α-Zr(11-20) surface, film 8.1 angstroms in thickness / DFT-r2SCAN (remark: doubtful: it includes the strain energy of another functional's geometry) / E<sub>surf</sub> 1.75 J m⁻² [expt.: Zr (α (hcp), P63/mmc): mean surface energy = 1.9 J/m²]
cubic SrF2 in Fm-3m, (311) surface, 5.3 Å film / DFT-PBE / electron affinity (EA) 1.43 eV
BiSb3SeTe5 in Cm, (010) surface, 8.5 Å film / DFT-PBEsol / calculated energy gap 0.75 eV
In<sub>2</sub>GaP<sub>2</sub>As(010) surface in Imm2, no. 44, film 6.1 angstroms in thickness / DFT (LDA) / valence band maximum below the vacuum level 5.07 eV
Li<sub>2</sub>NbBiO<sub>6</sub> in R-3, no. 148 / vdW-DF-cx / harmonic mean of the directional hole effective masses 2.226 m₀
PtBiTe in P213, neutral Bi-on-Pt antisite, 24-atom cell / DFT-PBEsol / mean density of states in a window of roughly ±0.4 eV centred on E<sub>F</sub> 0.398 states/eV per atom
rutile TiO<sub>2</sub>(100) surface in P4<sub>2</sub>/mnm, no. 136, film 11.6 angstroms in thickness / DFT-HSE06 / valence band maximum below the vacuum level 8.65 eV [expt.: TiO2 (P42/mnm): ionisation energy = 8.2 eV ((110) face)]
ordered Cd<sub>0.25</sub>Mg<sub>0.75</sub>O in Amm2, no. 38 / DFT-PBE / m<sub>e</sub>* 0.32 m₀
Ru<sub>3</sub>Ir in P-3m1, no. 164, Fe dopant on an Ir site (Fe<sub>Ir</sub>), 25% Fe doping / vdW-DF-cx / mean density of states in a window of roughly ±0.4 eV centred on E<sub>F</sub> 0.919 states/eV per atom / near-E<sub>F</sub> spin polarization -1.82 % / net magnetic moment of the simulation cell (spin only) 2.101 Bohr magnetons / largest local spin magnetic moment μ<sub>spin</sub> 2.332 Bohr magnetons
K2ReICl5 in I4mm / SevenNet-0 (machine-learned potential) / volume 31.7 Å³ per atom
Cd<sub>2</sub>ZnSSe<sub>2</sub>(010) surface in Cm, no. 8, film 4.2 angstroms in thickness / DFT-PBE / average nearest-neighbour interatomic distance 2.402 Å / distance between the top and bottom atomic planes of the slab 2.664 Å / closest atom–atom distance 2.292 Å
ordered HfTa<sub>1.5</sub>Nb<sub>0.5</sub>C<sub>3</sub> in Pm, no. 6, O dopant on a C site (O<sub>C</sub>) (site 2 of 6), 1/12 substitution / DFT-r2SCAN / lattice parameter a 5.552 Å / b lattice parameter 3.201 Å / lattice constant c 7.804 Å / avg. dopant–NN distance (6 neighbors) 2.365 Å / relative variation of the volume per atom 0.097 %
ordered AlTa<sub>0.5</sub>Nb<sub>0.5</sub>O<sub>4</sub> in Cm, no. 8 / SCAN (remark: doubtful: it includes the strain energy of another functional's geometry) / ΔE<sub>f</sub> -3.23 eV/atom
Cr4Fe3RuN2 in I4/mmm / MACE-MPA-0 (machine-learned potential) / ΔE<sub>f</sub> -0.13 eV/atom
ordered In<sub>0.5</sub>Ga<sub>0.5</sub>Se<sub>0.5</sub>Te<sub>0.5</sub> in R3m, no. 160, Bi dopant on a Te site (Bi<sub>Te</sub>), 1/7 substitution / r2SCAN+D3(BJ) / ΔE<sub>sub</sub> 1.46 eV
Ge3SSeTe in P3m1 / DFT-PBE (remark: doubtful: it includes the strain energy of another functional's geometry) / ΔE<sub>f</sub> -0.14 eV/atom
Si<sub>6</sub>GeC<sub>5</sub> in P31m, no. 157, neutral Si vacancy (V<sub>Si</sub>) (site 1 of 3), cell size N<sub>atoms</sub> = 36 / DFT-PBE (remark: doubtful) / net magnetic moment of the simulation cell (spin only) 0.459 Bohr magnetons / largest local spin magnetic moment μ<sub>spin</sub> 0.033 Bohr magnetons
Ta3Hf3Ti2Si8 in Pmm2 / rVV10 / mean density of states in a window of roughly ±0.4 eV centred on E<sub>F</sub> 0.521 states/eV per atom
TaS<sub>2</sub>, Cl dopant on a S site (Cl<sub>S</sub>) in a sheet, 1/24 substitution / PET-OMAD-S (machine-learned potential) / ΔE<sub>sub</sub> -0.35 eV
ordered W<sub>0.5</sub>Mo<sub>0.5</sub>SeS in P3m1, no. 156, As dopant on a S site (As<sub>S</sub>) (site 2 of 4), 1/12 substitution / r2SCAN+rVV10 / lattice parameter a 3.247 Å / lattice constant c 25.41 Å / avg. dopant–NN distance (3 neighbors) 2.530 Å / relative variation of the volume per atom 0.018 %
Ni3Sb in Pmmn, (100) surface, 8.6 Å film / PET-OMat-S (machine-learned potential) / E<sub>surf</sub> 1.18 J m⁻²
ordered AlAs<sub>0.5</sub>Sb<sub>0.5</sub> in P3m1, no. 156, neutral Al on the As site (Al<sub>As</sub>), vs. pure elements, 36 atoms/cell / DFT-PBEsol / ΔE<sub>f</sub> 3.10 eV
delta-GaSe in P6<sub>3</sub>mc, no. 186 / PBE+D3(BJ) / harmonic mean of the directional hole effective masses 0.209 m₀ [expt.: GaSe (P63mc): hole mass = 1.17 m_e (film, 3 layers, in the basal plane, room-temperature ARPES)]
α-MgCl2 in R-3m / GLLB-SC / calculated E<sub>g</sub>^dir 9.472 eV [expt.: band gap = 9.2 eV]
Ni<sub>3</sub>Cu<sub>3</sub>Al<sub>2</sub> in P-4m2, no. 115, Au dopant on a Ni site (Au<sub>Ni</sub>) (site 2 of 3), 1/12 substitution / DFT-PBEsol / lattice parameter a 3.654 Å / lattice constant c 6.959 Å / avg. dopant–NN distance (12 neighbors) 2.595 Å / relative variation of the volume per atom 2.123 %
ordered Cs<sub>0.75</sub>Rb<sub>0.25</sub>AsO<sub>2</sub> in Pm, no. 6 / DFT-PBEsol (remark: doubtful) / harmonic mean of the directional hole effective masses 4.835 m₀
HfSn<sub>2</sub>(0001) surface in P6<sub>2</sub>22, no. 180, film 12.6 angstroms in thickness / DFT-PBEsol / E<sub>surf</sub> 1.38 J m⁻²
beta-Co(111) surface, film 12.0 angstroms in thickness / DFT-PBEsol / E<sub>surf</sub> 2.45 J m⁻² [expt.: Co (Fm-3m): mean surface energy = 2.282 J/m² (high temperature, near melting point)]
Ag<sub>2</sub>Cr<sub>3</sub>Se<sub>5</sub>STe in P31m, no. 157 / DFT-PBEsol / net magnetization 0.14 Bohr magnetons per atom
CrB-type ZrSi / DFT (LDA) (remark: doubtful) / average band velocity magnitude at E<sub>F</sub> 4.896 10⁵ m/s
MgCdZnTe3 in P3m1, (11-20) surface, 9.1 Å film / PBE+D3 (remark: doubtful: it includes the strain energy of another functional's geometry) / E<sub>surf</sub> 0.37 J m⁻²
Ga<sub>3</sub>PAs<sub>2</sub>(100) surface in Pmn2<sub>1</sub>, no. 31, film 5.9 angstroms in thickness / HSE06@PBE / electron affinity (EA) 4.65 eV